DFT results

PBEsol gives Co₂Fe₄NiPd in P4mm (+2% uniaxial strain along [110]) a lattice constant a of 2.701 Å, a lattice constant c of 12.71 Å, a density of 9.069 g/cm³, a mean distance to the nearest neighbour of 2.442 Å, a shortest distance from Co to its first shell of neighbours of 2.377 Å and a longest distance from Co to its first shell of neighbours of 2.892 Å.
HSE06 gives BaSb₃ in P2₁/c (-3.6% biaxial strain in the (001) plane, other dimensions held) a calculated smallest direct gap of 0.947 eV, an energy relative to the unstrained cell of 19.13 meV/atom and a mean in-plane stress, positive in tension of -2.523 GPa.
TM predicts that Co₄Cu₃Ni in R3̄m (remark: doubtful: it includes the strain energy of another functional's geometry) has a formation energy of 0.11 eV per atom.
PBEsol gives LaSF in P4/nmm (+1% biaxial strain in the (001) plane, other dimensions held) a lowest optical phonon at the zone centre (negative if imaginary) of 87.01 cm⁻¹, a mean electronic relative permittivity of 5.759 and a long-wavelength refractive index (mean over directions) of 2.400. In the lab, unstrained LaSF (P4/nmm) shows a refractive index of 2.06 (at 589 nm, middle principal value).
WC gives Al₆CoNiPt₂ in Pm (+4.5% biaxial strain in the (001) plane) a density of states within about 0.2 eV of the Fermi level of 0.317 states/eV per atom.
optB88-vdW predicts that tin carbide in P6₃mc has a hole mass (harmonic mean over directions) of 0.255 m_e.
SG4 gives Hf₄Mo in R3̄m an elastic constant C33 of 247.3 GPa, an elastic constant C44 of 39.97 GPa, a Poisson's ratio (Hill average) of 0.325, a longitudinal speed of sound in a polycrystal of 3.831 km/s, a transverse speed of sound in a polycrystal of 1.950 km/s and an elastic Debye temperature of 239.5 K.
r2SCAN gives Ag₇Ni in Fm3̄m a bulk modulus of 114 GPa.
PET-OMat-S+D3(BJ) (machine-learned potential) predicts that C₅H₁₃N₃O₃ in P1̄ (+2% biaxial strain in the (001) plane) has a volume of 9.2 Å³ per atom. In the lab, unstrained C5H13N3O3 (P-1) shows a volume of 9.02 Å³/atom (120 K, diffraction).
HSE06 predicts that La2MoO6 in I-42m (at 3 GPa) has a calculated band gap of 4.90 eV. Experimentally, La2MoO6 (I-42m) at ambient pressure has a band gap of 3.65 eV (powder, absorption edge from reflection spectrum).
r2SCAN gives Pd5Cu3 in I4mm (on the lattice of Ag5Cu3) (remark: doubtful) a transverse speed of sound in a polycrystal of 1.853 km/s and an elastic Debye temperature of 250.6 K.
OFR2 gives MnZn₁₂ in Im3̄ a calculated band gap of 0.00 eV.